With HSEsol, we obtain for tetragonal Tl4CdF6 (I4/mmm) a calculated Eg of 3.69 eV.
With DFT (PBE), we obtain for monoclinic NaAg3Te2 (P2_1) a magnetic moment of 0.00 μ_B/atom.
With r2SCAN meta-GGA, we obtain for monoclinic vanadium(IV) fluoride (VF4) (P2_1/c) a D_calc of 3.30 g/cm^3, an energy relative to competing phases of -30 meV/atom and a cohesive energy (E_coh) of 4.74 eV per atom. In experiments on it, the density is 3.15 g/cm³ (293 K, pyknometry) and the cohesive energy is 4.63 eV per atom (heats of formation).
With DFT (PBE), we obtain for monoclinic Na2CO2I2 (C2/m) a ΔHf of -1.28 eV per atom.
Calculations on CaCrSiS4 (I-4) with r²SCAN+rVV10 yield a volume per atom of 21.0 Å^3/atom.
With DFT (PBE), we obtain for tetragonal tribarium silicate (Ba3SiO5) (I4/mcm) a volume per atom of 17.1 Å^3/atom. Experimentally, it has a volume of 16.62 Å³/atom (diffraction).
Calculations on cubic KGdPd6O8 (Pm-3) with r2SCAN meta-GGA yield a volume per atom of 12.3 Å^3/atom.
Calculations on rhombohedral MgMn4S8 (R-3m) with PBEsol+DMFT at 600 K with a fixed double counting yield a magnetic-ion share of the DMFT DOS at the gap edge where that share is smaller (0 if gapless or if a wide band sets the gap) of 0.0 % and a site-averaged persistent magnetic moment μ_Mn in DMFT of 3.4 Bohr magnetons.
Calculations on tetragonal U2FeSi (I4/mcm) with r2SCAN meta-GGA yield a volume per atom of 18.5 Å^3/atom.
Calculations on rhombohedral ZnPtO3 (R-3) with HSE06 hybrid DFT yield a calculated direct gap Eg^dir of 3.51 eV, a D_calc of 9.45 g/cm^3 and an energy relative to competing phases of 37 meV/atom.
With r2SCAN meta-GGA, we obtain for C14 YbOs2 a bulk modulus K of 217 GPa.
Calculations on orthorhombic Li5Sn (Cmcm) with r2SCAN meta-GGA yield a ΔHf of -0.32 eV per atom.